- Pt5Ga3 (Pbam), -3% uniaxial strain along [001]: HSE06 calculated band gap 0.00 eV
- orthorhombic B1 Fe1 (Cmcm): PBEsol net magnetic moment 0.56 μB per atom [observed: B1 Fe1 (Pnma): saturation moment per atom = 0.56 μB (extrapolated to 0 K)]
- tetragonal Cr1 Pt7 (I4/mmm): OFR2 (remark: doubtful: it includes the strain energy of another functional's geometry) formation energy -0.15 eV per atom
- Mg5Ni3O8 (R-3m), spins parallel: HSE06 calculated band gap 4.93 eV
- rhombohedral Mn3 O7 P1 (R3m): optB88-vdW density of states within about 0.4 eV of the Fermi level 0.352 states/eV per atom, spin polarisation near the Fermi level 87.37 %, largest spin moment on one atom 3.655 μB
- monoclinic Cd1 I3 Li1 (C2/m): PBEsol+D3 (remark: doubtful) hole mass (harmonic mean over directions) 0.814 m_e
- tetragonal Co1 Pb1 S2 (P4/nmm), spins antiparallel between neighbouring (110) planes: AM05 (remark: doubtful) net magnetic moment 0.00 μB per atom
- Nb4WSe10 (R3m), -1.5% biaxial strain in the (0001) plane: rVV10 density of states within about 0.4 eV of the Fermi level 0.618 states/eV per atom, energy relative to the unstrained cell 5.715 meV/atom, mean in-plane stress, positive in tension -2.800 GPa
- cubic F6 Ga1 Y1 (Fm-3m): HSE06 lattice constant a 8.126 Å, density 3.375 g/cm³, mean distance to the nearest neighbour 1.929 Å
- tetragonal Au1 Pd1 Sb2 Yb2 (P-4m2): LDA (remark: doubtful: the average over energy may be far from the value at the Fermi level itself, and can even change the other way) density of states within about 0.2 eV of the Fermi level 6.284 states/eV per atom
- trigonal Au2 Ba3 P4 Zn2 (P-3m1), 2 GPa: r2SCAN volume 23.6 Å³ per atom
- cubic Fe2 Hf1 (Fd-3m): MS-B86bl net magnetic moment 1.13 μB per atom [observed: saturation moment per atom = 0.973 μB (MgCu2 type)]
- RbScGaF7 (Amm2), -2.4% uniaxial strain along [001]: HSE06 calculated smallest direct gap 7.314 eV, energy relative to the unstrained cell 2.732 meV/atom, uniaxial stress, positive in tension -2.183 GPa
- tetragonal Cu2 Se4 Sn1 Sr1 (I-42m), 2 GPa: TPSSh calculated band gap 0.27 eV
- trigonal Ag1 Al1 S2 (P3m1), strained +4.5% in shear between [1-100] and [0001]: PBEsol hole mass (harmonic mean over directions) 0.681 m_e, energy relative to the unstrained cell 2.743 meV/atom, shear stress 1.092 GPa
- orthorhombic C2 Fe1 Sc1 (Amm2), +0.8% (001) biaxial strain: r2SCAN net magnetic moment 0.40 μB per atom
- trigonal ordered Na₀.₅Li₀.₅NbSe₂ (P-3m1): PBEsol volume 18.8 Å³ per atom
- hexagonal As2 Cu1 Zr2 (P6₃/mmc): PBEsol elastic constant C33 151.7 GPa, elastic constant C44 84.94 GPa, Poisson's ratio (Hill average) 0.315, longitudinal speed of sound in a polycrystal 5.332 km/s, transverse speed of sound in a polycrystal 2.774 km/s, elastic Debye temperature 356.1 K
- orthorhombic Bi3 La4 Te1 (Fmmm): LDA density of states within about 0.4 eV of the Fermi level 0.321 states/eV per atom
- FeCo2PdN (P4/mmm): PET-OMat-S (machine-learned potential) formation energy -0.09 eV per atom
- tetragonal Ga2 N7 Sc2 Y3 (I4/mmm): HSE06 calculated band gap 1.25 eV
- rhombohedral Ni3 O7 Zn1 (R-3), -1% (0001) biaxial strain: HSE06 calculated band gap 2.68 eV
- orthorhombic SiSe2 (Ibam), -3% biaxial strain in the (001) plane: rev-vdW-DF2 energy relative to the unstrained cell 5.692 meV/atom, mean in-plane stress, positive in tension -1.095 GPa
- monoclinic ordered In₀.₅Ga₁.₅Al₂NP₃ (Cm): r2SCAN volume 18.8 Å³ per atom
- orthorhombic Co1 Ni2 Ta1 (Pmmn): r2SCAN volume 11.9 Å³ per atom
- tetragonal Cr1 O2 Sr1 (P4/mmm), using the SrCuO₂ cell parameters: r2SCAN density of states within about 0.2 eV of the Fermi level 0.297 states/eV per atom, mean Fermi velocity 1.692 10⁵ m/s, spin polarisation near the Fermi level 74.45 %, largest spin moment on one atom 3.433 μB
- tetragonal Ga1 Ru2 U2 (P4/mbm): PBEsol density of states within about 0.2 eV of the Fermi level 1.607 states/eV per atom, shear modulus (Hill average) 42.50 GPa, Young's modulus (Hill average) 117.9 GPa, elastic constant C11 209.4 GPa, elastic constant C12 146.4 GPa, elastic constant C13 154.2 GPa
- tetragonal ordered Cs₀.₅Rb₁.₅S (P-4m2): r2SCAN (remark: without LO-TO splitting) highest zone-center phonon frequency 179 cm⁻¹
- Ge4SeTe3 (Pm), at 6 GPa: HSE06 longest distance from Ge to its first shell of neighbours 3.159 Å, change in volume -11.74 %
- tetragonal Bi1 Li1 Mn1 (P4/nmm), using the LiMnSb cell parameters: PBEsol+DMFT calculated band gap 0.00 eV
- trigonal Mo4 Ti5 (P-3m1), -1.2% (10-10) biaxial strain: MS-B86bl density of states within about 0.2 eV of the Fermi level 1.117 states/eV per atom
- CdZnSSe (P63mc): WC calculated band gap 0.97 eV [observed: Cd0.5Zn0.5S0.5Se0.5 (wurtzite, P63mc): band gap = 2.43 eV (film, 300 K, optical transmission)]